{"formula": "AgFeNiAl", "sg": "#216", "xc": "PBE", "volume [Å³/atom]": 13.8}
{"formula": "HfTiS2Se2", "case": "sheet", "xc": "HSE03", "electron affinity [eV]": 5.31}
{"formula": "TaNbO5", "sg": "#10", "xc": "PBEsol", "theoretical band gap [eV]": 2.43}
{"formula": "ordered Ba0.5Ca0.5SnO3", "sg": "#123", "xc": "CHGNet 0.3.0 (machine-learned potential)", "lowest optical phonon at the zone centre (negative if imaginary) [cm⁻¹]": -166.5}
{"formula": "SnZnTeSe", "sg": "#160", "xc": "SevenNet-0 (machine-learned potential)", "formation energy [eV/atom]": -0.45}
{"formula": "IrRh2Sn", "sg": "#139", "case": "+1.2% uniaxial strain along [001]", "xc": "PBEsol", "theoretical band gap [eV]": 0.00}
{"formula": "TiOF2", "sg": "#123", "case": "at 4.5 GPa", "xc": "PBE", "remark": "doubtful", "mean electron effective mass [m_e]": 1.42}
{"formula": "pre-perovskite PbTiO3", "sg": "#87", "experiment": "PbTiO3 (P4mm): formation enthalpy = -1191 kJ/mol (single crystal, 298 K, Knudsen effusion mass spectrometry with DSC heat capacities)", "xc": "LDA", "formation energy [eV/atom]": -2.58}